First-principles data

When ScAs [P63/mmc, No. 194] is calculated with HSEsol, the average volume per atom is 24.5 Å^3/atom. In experiments on ScAs (Fm-3m), the volume is 20.39 Å³/atom (diffraction).
When K2GeH2 [P-1, No. 2] is calculated with r2SCAN meta-GGA, the energy width ΔE of the transparent range above the lowest plasmon resonance is 1.84 eV, the spectral width of the hyperbolic region is 0.25 eV, the chroma C* is 15, the L* is 34, the CIELAB red–green component is 14 and the b* value is -4.
When Cu21OTe16 [Pm] is calculated with DFT (PBEsol), the net magnetic moment μ is 0.00 μ_B/atom.
We ran TASK on Be5GeAs2Se4 [P-4m2, No. 115] and found that its calculated difference between the minimum direct gap and the fundamental gap with the TASK functional is 0.08 eV.
We ran r2SCAN meta-GGA on BaPbFeMoO6 [R3m, No. 160] and found that its largest site-resolved magnetic moment is 3.74 μB, its μ_0M_s is 0.36 T, its absolute spin polarisation at the Fermi level is 100 % and its magnetic energy difference ΔE = E_other − EFM (lowest-energy other order) is 28 meV per magnetic atom.
When CoZn3 [P-6m2] is calculated with r2SCAN meta-GGA (remark: the magnetic order is undecided), the net magnetic moment μ is 0.00 μ_B/atom.
We ran r2SCAN+rVV10 on Ga2TeSe [P63mc] and found that its ρ_calc is 5.23 g/cm^3, its formation energy with respect to competing phases is 32 meV atom⁻¹ and its E_coh per atom is 3.33 eV per atom.
When BeTe [F-43m] is calculated with r2SCAN meta-GGA, the average volume per atom is 22.7 Å^3/atom.
We ran HSE06 hybrid DFT on (SF3)(BF4) [Pnma, No. 62] and found that its calculated lowest direct bandgap is 7.33 eV.
We ran r2SCAN meta-GGA on TiTaNb4Sn2 [P-4m2, No. 115] and found that its ρ_calc is 9.39 g/cm^3, its formation energy with respect to competing phases is 29 meV atom⁻¹, its E_coh per atom is 5.82 eV per atom and its density of states at the Fermi energy is 0.98 per eV per atom.
We ran r2SCAN meta-GGA on BaNd2BeO5 [I4/mcm, No. 140] (remark: 4f levels left out) and found that its calculated lowest direct bandgap is 4.09 eV.
When Sc2RuSi [Fm-3m] is calculated with r2SCAN meta-GGA, the ρ_calc is 5.41 g/cm^3, the formation energy with respect to competing phases is 179 meV atom⁻¹, the E_coh per atom is 5.38 eV per atom and the density of states at the Fermi energy is 0.43 per eV per atom.